Computed values

Crystal, Space group, Case, Theory, Remark, Result, expt.
trigonal AlAsBN, "P3m1, #156", -, LDA, -, elastic Debye temperature 715.9 K, -
cubic perovskite CoO3Sr, -, -, revPBE, -, net moment 0.49 μB/atom, saturation moment per atom 0.5 μB (cubic perovskite)
tetragonal MoN2Zr, "P4/mmm, #123", -, PBEsol, -, density of states within about 0.2 eV of the Fermi level 0.611 states/eV per atom; mean Fermi velocity 5.076 10⁵ m/s, -
W2S3Se, P-3m1, P-3m1 order with 5% unlike pairs, BLYP, doubtful: it includes the strain energy of another functional's geometry, energy relative to the P-3m1 order with 20% unlike pairs -0.269 meV/atom, -
tetragonal Al2Ga, "I4/mmm, #139", at 4 GPa, PBEsol, -, lowest optical phonon at the zone centre (negative if imaginary) 109.3 cm⁻¹, -
NbS2, -, sheet, r²SCAN, -, density of states within about 0.2 eV of the Fermi level 0.886 states/eV per atom; mean in-plane Young's modulus of the sheet 93.89 N/m, -
MgCu2-type Al2Sr, -, -, revTPSS, -, density of states within about 0.2 eV of the Fermi level 0.504 states/eV per atom, -
orthorhombic CuO3Ta, "Cmcm, #63", -, PBEsol, -, calculated band gap 1.28 eV, "CuO3Ta (R-3c): band gap 2.23 eV (powder, diffuse reflectance)"
cubic O4Ru, "P-43n, #218", -2.4% biaxial strain in the (111) plane, PET-MAD-S 1.6+D3(BJ) (machine-learned potential), -, volume 14.8 Å³/atom, -
Cs3Sb2I9, P-3m1, -, PBE, -, density 4.283 g/cm³; mean distance to the nearest neighbour 3.267 Å; lattice constant a 8.663 Å; lattice constant c 10.64 Å; mean distance from the I site to its first shell of neighbours 3.049 Å, "a = 8.407, c = 10.399 Å (layered polymorph, 300 K, powder XRD)"
K3TaNb2O9, Cm, +2% biaxial strain in the (001) plane, PBEsol, -, lattice constant a 5.762 Å; lattice constant b 17.27 Å; lattice constant c 3.943 Å; density 5.314 g/cm³; mean distance to the nearest neighbour 2.079 Å; shortest distance from O to its first shell of neighbours 1.881 Å, -
full-Heusler Co2SiV, -, on the lattice of Co2FeSi, PBEsol, -, density of states within about 0.2 eV of the Fermi level 1.022 states/eV per atom; mean Fermi velocity 1.914 10⁵ m/s; spin polarisation near the Fermi level 21.59 %; largest spin moment on one atom 0.968 μB, -
trigonal CuNi5Sn6, "P-3m1, #164", -, PBEsol, -, density 8.710 g/cm³; mean distance to the nearest neighbour 2.545 Å; lattice constant a 3.959 Å; lattice constant c 15.02 Å; mean distance from the Ni site to its 8 nearest neighbours 2.573 Å, -
matlockite ClFPb, -, at 4 GPa, PBE, -, hole mass (harmonic mean over directions) 0.867 m_e, -
monoclinic CSi7, "Pm, #6", -1.5% uniaxial strain along [100], MACE-MPA-0 (machine-learned potential), -, volume 17.5 Å³/atom, -
orthorhombic Si4TiZr, "Amm2, #38", -, LDA, -, energy of formation -0.70 eV/atom, -